DFT results

Sr2MoOS3 (space group P-1, no. 2)
functional: r²SCAN
remark: the magnetic order is undecided
max. atomic moment: 0.37 μB
saturation magnetisation μ_0M_s: 0.02 T
modulus of the electron spin polarization P(E_F): 59 %
energy change from FM to the most stable non-FM ordering: 0.0 meV per magnetic atom

Zn3HfS5 (space group Pm)
functional: r2SCAN+rVV10
crystal density: 4.86 g cm⁻³
ΔE vs. competing phases: 99 meV per atom
E_coh: 4.16 eV/atom

MgVO2 (space group R-3m, no. 166)
functional: r2SCANh
calculated band gap: 3.1 eV

Ge6AsTe6Br3 (space group R3m, no. 160), carriers: electrons
functional: HSE06
m_e* (HSE06, lightest direction): 0.56 m₀
largest principal electron effective mass (HSE06): 0.56 m₀
assured electron density-of-states effective mass (HSE06): 0.72 m₀
electron complexity factor (HSE06): 1.5
assured electron Fermi-surface complexity factor N_v*K* at the HSE06 level: 1.5
smallest HSE06-calculated vertical energy difference between the electron band and the next band near the CB edge: 0.02 eV

manganese(III) oxide (space group Pbca, no. 61)
functional: r2SCAN+U
max. atomic moment: 3.43 μB
saturation magnetisation μ_0M_s: 1.76 T
lab value: ordered moment = 3.5 μB (for Mn, 2 K, neutron powder diffraction)

Lu2MoFe3 (space group R-3m, no. 166)
functional: PBEsol
net spin moment: 0.0 μB per atom

Fe3CoAl4 (space group P4/mmm, no. 123)
functional: r²SCAN
max. atomic moment: 2.19 μB
saturation magnetisation μ_0M_s: 0.00 T
modulus of the electron spin polarization P(E_F): 0.00 %
energy change from FM to the most stable non-FM ordering: -47 meV per magnetic atom

CoGa2VTe6 (space group P2/m, no. 10)
functional: r2SCAN+rVV10
crystal density: 6.39 g cm⁻³
E_coh: 3.41 eV/atom
density of states at the Fermi level: 0.171 per eV per atom

V2AgAl (space group P4/nmm, no. 129)
functional: r²SCAN
V/N: 15 Å3/atom

Y4Rh7Ge6 (space group I4/mmm, no. 139)
functional: r²SCAN
net spin moment: 0.0 μB per atom

zinc-blende GaAs (space group F-43m), (100) surface
functional: r²SCAN
γ_surf: 1.0 J m-2
lab value: GaAs (F-43m): surface energy = 0.87 J/m² ((110) face, fracture energy, fracture experiments)

CaMn3V4O12 (space group C2/m, no. 12)
functional: r2SCAN+U
net spin moment: 0.9 μB per atom